First-principles data

With PBEsol, we obtain for ordered ZnIn1.5Al0.5O4 [R-3m] a density of 6.310 g/cm³, an average nearest-neighbor distance of 2.005 Å, a lattice parameter a of 6.191 Å, a length of lattice vector c of 14.99 Å and an average nearest-neighbor distance at the 6-coordinate In site of 2.157 Å.
Calculations on iron [Fm-3m] with PBEsol (remark: doubtful) yield a density of 9.419 g/cm³, an average nearest-neighbor distance of 2.406 Å, a lattice parameter a of 3.402 Å and an average nearest-neighbor distance at the 12-coordinate Fe site of 2.406 Å. Experimentally, Fe (Fm-3m) has a = 3.577 Å (nanostructure). Experimentally, Fe (α, bcc, Im-3m) has a density of 7.87 g/cm³ (298 K).